DFT results

hexagonal MnCo$_7$ (P$\bar{6}$m2, #187)
functional: DFT-r2SCAN
net magnetization: 1.98 μ_B/atom

hexagonal tungsten digermanide (P6$_2$22, #180), (0001) surface
functional: DFT-r2SCAN
surface formation energy: 1.13 J/m²

cubic Ba$_6$NpO$_8$ (Fm$\bar{3}$m, #225)
functional: DFT-r2SCAN
remark: the magnetic order is undecided
largest atomic magnetic moment: 2.58 μB
μ_0M_s: 0.00 T

monoclinic SrCd$_3$O$_4$ (C2/m, #12)
functional: the study of doping limits (r2SCAN, against HSE06's band edges)
p-type Fermi level limit above E$_v$: 0.69 eV
n-type doping limit (E$_{CBM}$ − E$_F$): -1.23 eV

cubic ZrCu$_2$Cd (Fm$\bar{3}$m, #225)
functional: DFT-r2SCAN
E$_{form}$ of the lowest-energy stoichiometric antisite pair: 0.82 eV

tetragonal Ta$_3$Nb$_5$ (P4/mmm, #123)
functional: DFT-r2SCAN
elongation ratio of the Wulff shape: 1
degree of flatness of the equilibrium particle shape: 1
⟨γ⟩_Wulff: 2.405 J/m²
E$_{form}$ (5 nm NP): 0.344 eV/atom
equilibrium morphology sphericity: 0.95

tetragonal Pr$_2$MgGe$_2$ (P4/mbm, #127)
functional: DFT-r2SCAN
E$_{form}$ of the lowest-energy stoichiometric antisite pair: 2.29 eV

tetragonal MnCoAl (I4mm, #107), (103) surface
functional: DFT-r2SCAN
surface formation energy: 2.02 J/m²

Cu2MgIn2S5 (Cm)
functional: DFT-r2SCAN
density: 4.18 g cm⁻³
energy relative to competing phases: 23 meV per atom
atomization energy per atom: 3.72 eV/atom

trigonal Hf$_2$MoC$_3$ (P$\bar{3}$m1, #164)
functional: DFT-r2SCAN
formation energy per atom: -0.71 eV/atom

orthorhombic Zr$_3$CuN (Cmcm, #63), (010) surface
functional: DFT-r2SCAN
surface formation energy: 2.04 J/m²

tetragonal Ba$_2$MnO$_4$ (I4/mmm, #139), (001) surface
functional: RPBE
RPBE adsorption energy of H: -1.14 eV
RPBE adsorption energy of S: 0.22 eV
hydrogen adsorption energy minus sulfur adsorption energy calculated with the RPBE functional: -1.36 eV

MgHg4Te5 (I-4)
functional: HSE06+D3
formation energy per atom: -0.34 eV/atom

monoclinic Tl$_2$ThTe$_3$ (C2/m, #12), point defect I$_{Te}$
functional: derived from HSE06, and from the study of a defect (r2SCAN, against HSE06's band edges, with one trapped carrier's self-interaction removed)
ionized donor formation energy with the Fermi level at the conduction band minimum: 1.23 eV

YHf3N4 (P63/mmc), dilute Ta solute
functional: DFT-r2SCAN
enthalpy of dissolution per Ta atom: 0.13 eV
enthalpy of solution of Ta at saturation: 0.62 eV
volume change per Ta solute atom: -2.0 Å³

tetragonal CuHg$_2$BS$_4$ (I$\bar{4}$2m, #121)
functional: r2SCAN+rVV10
formation energy per atom: -0.28 eV/atom

Zn16Ti7GeO32 (C2/m), (22-1) surface
functional: DFT-r2SCAN
remark: may be polar
surface formation energy: 1.41 J/m²

Sc2Ir5BeB2 (P4/mbm)
functional: DFT-r2SCAN
contribution of {001} to the surface area of the equilibrium crystal shape (ECS): 0.7 %

Zr6C5 (C2/m)
functional: DFT-r2SCAN
mean atomic volume: 14.3 Å3/atom

Ca2In (Pnma), (100) surface
functional: DFT-r2SCAN
r2SCAN energy change on adsorption of H$_2$O without dissociation: -0.96 eV

Cu16Hg8AuSi7Te24S8 (P1), (100) surface
functional: r2SCAN+rVV10
surface formation energy: 0.45 J/m²

rhombohedral Zr$_3$N (R$\bar{3}$c, #167), point defect O$_{i}$
functional: DFT-r2SCAN
E$_{bind}$ (single O interstitial): 5.62 eV
partial atomic volume of a single added O atom: -0.6 Å³
change in total cell magnetisation on addition of one oxygen atom: 0.00 μB

tetragonal Sr$_{11}$(CN$_2$)$_2$N$_6$ (P4$_2$/mnm, #136)
functional: DFT-HSE06
theoretical band gap E$_g$: 1.40 eV

rhombohedral CrHf$_4$N$_5$ (R$\bar{3}$m, #166)
functional: DFT-r2SCAN
mean atomic volume: 11.1 Å3/atom

orthorhombic Sc$_2$Pt$_3$Si$_5$ (Ibam, #72), (101) surface
functional: DFT-r2SCAN
remark: on (101), S next to Sc and Si, H to Pt and Sc
final-state energy for H$_2$S dissociation onto adjacent sites (r2SCAN): -0.95 eV

orthorhombic silicon monosulfide (Pnma, #62)
functional: optB86b-vdW
formation energy per atom: -0.30 eV/atom

ZrNbCu (P4/nmm)
functional: DFT-r2SCAN
formation energy per atom: -0.07 eV/atom

zinc-blende aluminum arsenide
functional: DFT-r2SCAN
mean atomic volume: 22.9 Å3/atom
experiment: volume = 22.67 Å³/atom (diffraction)

monoclinic LaP$_7$ (P2$_1$/c, #14), point defect Si$_{P}$
functional: the study of a defect (r2SCAN, against HSE06's band edges)
ΔE$_f$ of the defect at midgap under optimal growth conditions for its formation: 1.25 eV

orthorhombic PbSc$_2$Se$_4$ (Pnma, #62)
functional: DFT-HSE06
theoretical band gap E$_g$: 1.98 eV

tetragonal Ag$_2$BeSnS$_4$ (I$\bar{4}$2m, #121)
functional: DFT-HSE06
theoretical band gap E$_g$: 1.47 eV

cubic NaSrYWO$_6$ (F$\bar{4}$3m, #216)
functional: DFT-HSE06
theoretical band gap E$_g$: 3.96 eV